DFT-r2SCAN gives orthorhombic BaRhSn$_{4}$ (Cmcm) a calculated bandgap energy of 0.00 eV.

Meep, on r²SCAN predicts that tetragonal MnPt$_{8}$ (I4/mmm) has an image contrast of the mask's dense lines of 97.0 % and a mask ΔBF between two pitches of 7.8 nm.

r²SCAN+rVV10 predicts that orthorhombic Cs$_{2}$SnTe$_{4}$ (Pnma) has a V/N of 41.5 Å³ per atom.

r²SCAN+U+rVV10 predicts that hexagonal MoCl$_{3}$ (P6$_{3}$/mcm) has a V/N of 25.5 Å³ per atom. As measured, MoCl3 (C2/c) has a volume of 22.32 Å³/atom (diffraction).

DFT-r2SCAN gives hexagonal Y$_{2}$RuOs$_{3}$ (P6$_{3}$/mmc) a G of 51 GPa and a tensile modulus of 143 GPa.

r²SCAN+U predicts that β-MoFeO4 (C2/m) has a crystal density of 4.33 g/cm^3 and an energy relative to competing phases of 19 meV/atom. Experiment gives it a density of 4.368 g/cm³ (β (MnMoO4 type, monoclinic), X-ray density).

DFT-r2SCAN predicts that Cu2ZnGeTeS3 (P1) has an optical permittivity ε$_{opt}$ of 9.80, a lowest optical phonon frequency ω$_{opt}$(Γ) of 70 cm⁻¹, a maximum phonon frequency ω$_{max}$ at Γ (with NAC) of 363 cm⁻¹ and a maximum principal static relative permittivity of 12.7.

r²SCAN+rVV10 gives rhombohedral Sn$_{2}$Te$_{2}$Se (R$\bar{3}$m) a crystal density of 6.37 g/cm^3, an energy relative to competing phases of 13 meV/atom, an atomization energy per atom of 3.22 eV/atom and a density of states at the Fermi level of 0.40 per eV per atom.

DFT-r2SCAN gives tetragonal MgCdSn$_{2}$P$_{4}$ (I$\bar{4}$) a crystal density of 4.09 g/cm^3, an energy relative to competing phases of -1 meV/atom and an atomization energy per atom of 3.15 eV/atom.

DFT-PBEsol gives C49 TiSi$_{2}$ (Cmcm) a magnetization M of 0.00 μB per atom.

DFT-r2SCAN predicts that tetragonal ZrGeSb (P4/nmm) has a r.m.s. velocity on the Fermi surface of 7.09 10⁵ m/s, a plasma frequency for light polarized along a of 5.17 eV, an ω$_{p}$ (E ∥ b) of 5.17 eV and a c-axis plasma frequency of 2.34 eV.

r²SCAN+D4 predicts that YSb3Te6 (P21/m) has a crystal density of 6.03 g/cm^3 and an energy relative to competing phases of 38 meV/atom.

r²SCAN+DMFT at 600 K with J = 0.3 eV and a fixed double counting, paramagnetic, with an assumed rate for phonons gives MnFeAl4 (P4/mmm) (j: 0.3, double counting: fixed, bands: r2scan, kelvin: 600) (remark: with mostly assumed scattering) a DMFT resistivity in the paramagnetic state at 600 K of 201 micro-ohm cm.

HSEsol predicts that tetragonal CsMgP (P4/nmm) has a V/N of 28.1 Å³ per atom.

DFT-r2SCAN predicts that trigonal BaLaPd$_{2}$As$_{2}$ (P$\bar{3}$m1) has a magnetization M of 0.00 μB per atom.

the Boltzmann equation for a metal (on r²SCAN's electron-phonon coupling, with PBEsol's spin-orbit correction) predicts that rhombohedral Y$_{2}$Hf$_{2}$N$_{3}$ (R$\bar{3}$m) (spin-orbit: if heavy) has a phonon contribution to the electrical resistivity at room temperature at the r2SCAN level, with any spin-orbit coupling (SOC) correction included of 54.95 micro-ohm cm, a phonon-limited resistivity at room temperature along the most conductive direction (r2SCAN, with any spin-orbit correction) of 53.92 micro-ohm cm, a resistivity anisotropy ρ$_{max}$/ρ$_{min}$ (r2SCAN, with any spin-orbit correction) of 1.06, a conduction-electron mean free path at room temperature calculated with r2SCAN plus any correction for spin-orbit interaction of 4.8 nm, a Drude relaxation time at room temperature (r2SCAN, with any spin-orbit correction) of 9.9 fs and a r2SCAN resistivity of a square wire of width 8 nm at room temperature, including any spin-orbit correction of 73.3 micro-ohm cm.

DFT-HSE06 gives monoclinic CaGa$_{4}$O$_{7}$ (C2/c) (temperature: 300) a largest eigenvalue of the κ$_{l}$ tensor at room temperature (HSE06 + BTE) of 11.03 W m⁻¹ K⁻¹, a mean lattice contribution to the thermal conductivity at room temperature with all elements monoisotopic (Boltzmann equation, HSE06) of 8.51 W m⁻¹ K⁻¹, a 4ph share of the total scattering rate of heat-carrying phonons at room temperature (HSE06 phonon BTE) of 7.1 %, a mean free path above which phonons carry half of the heat at room temperature (Boltzmann transport, HSE06) of 48.4 nm, a lattice thermal conductivity κ$_{a}$ at room temperature (Boltzmann transport, HSE06 hybrid functional) of 7.20 W m⁻¹ K⁻¹ and a lattice thermal conductivity along the b axis at room temperature from the Boltzmann transport equation with HSE06 of 7.14 W m⁻¹ K⁻¹.

DFT-r2SCAN predicts that orthorhombic Sc$_{3}$Ni$_{4}$Ge$_{4}$ (Immm) has a median-to-maximum ratio of the plasma frequencies along the three principal axes of 0.77, an α$_{sol}$ (flat surface) of 49 %, a visible light transmission (VLT) at 10 nm film thickness of 22 %, a localised surface plasmon Q factor (−ε$_{1}$/ε$_{2}$) for 633 nm light of 0.00, a 633 nm reflectivity of 50 % and a difference in %R between polarizations (λ = 633 nm) of 2 points.

DFT-r2SCAN gives monoclinic NbVO$_{5}$ (Cc) an ε$_{elec}$ from r2SCAN of 4.76.

HSEsol predicts that tetragonal BaC$_{4}$O$_{4}$ (I4/mcm) has a V/N of 13.6 Å³ per atom. Experiment gives it a volume of 13.94 Å³/atom (diffraction).

Ziman's formula (on r²SCAN's electron-phonon coupling, with PBEsol's spin-orbit correction) predicts that tetragonal ScPd$_{5}$Sb (P4/mmm) has a temperature coefficient of the phonon-limited resistivity at room temperature of 0.352 % per K.

r²SCAN+rVV10 predicts that wakefieldite (YVO$_{4}$) has a crystal density of 4.28 g/cm^3, an energy relative to competing phases of -192 meV/atom and an atomization energy per atom of 6.78 eV/atom. When it is measured, the density is 4.23 g/cm³ (single crystal, 300 K).

r²SCAN+rVV10 predicts that cubic In$_{3}$GaO$_{6}$ (Ia$\bar{3}$) has a ΔH$_{f}$ of -1.93 eV/atom.

derived from displacements and Berry phases for the dielectric response (r²SCAN+rVV10) gives Ba3NbO6 (P1) a lowest polar phonon frequency of 77 cm⁻¹.

DFT-HSE06 predicts that rhombohedral AuSiP (R3m) has a calculated bandgap energy of 1.42 eV.

DFT-r2SCAN gives L10 CrPt a median-to-maximum ratio of the plasma frequencies along the three principal axes of 0.95, an α$_{sol}$ (flat surface) of 40 %, a visible light transmission (VLT) at 10 nm film thickness of 13 %, a localised surface plasmon Q factor (−ε$_{1}$/ε$_{2}$) for 633 nm light of 0.00, a 633 nm reflectivity of 48 % and a difference in %R between polarizations (λ = 633 nm) of 6 points.

DFT-r2SCAN gives the (011) face of orthorhombic Sc$_{4}$HgS$_{2}$ (Cmcm) a γ$_{surf}$ of 1.20 J/m².

r²SCAN+U gives monoclinic Li$_{5}$Fe$_{7}$O$_{12}$ (C2) a ΔH$_{f}$ of -1.85 eV/atom.

DFT-r2SCAN gives orthorhombic Cu$_{2}$SiTe$_{2}$S (Imm2) a bulk elastic modulus of 65 GPa.

DFT-r2SCAN gives tetragonal Gd$_{2}$OsAg (P4/mmm) a G of 36 GPa and a tensile modulus of 93 GPa.

DFT-r2SCAN predicts that the (20$\bar{2}$1) face of kagome FeGe has a γ$_{surf}$ of 1.38 J/m².

DFT-r2SCAN predicts that orthorhombic Zr$_{3}$SiN (Cmcm) has a ΔH$_{f}$ of -1.30 eV/atom.